Simulation summary

Calculations on Na2O [Fm-3m] with r2SCAN yield a cell volume per atom of 13.8 A^3/atom. In the lab, it shows a volume of 14.25 Å³/atom (diffraction). Calculations on SnGeO3 [P-31m] with r2SCAN yield a cell volume per atom of 20.9 A^3/atom. Calculations on BaCaO6Ti2 [Pmc21] with r2SCAN+rVV10 yield a cell volume per atom of 12.1 A^3/atom. Calculations on As7Cu3Ge4 [C2] with r2SCAN yield a cell volume per atom of 21.5 A^3/atom.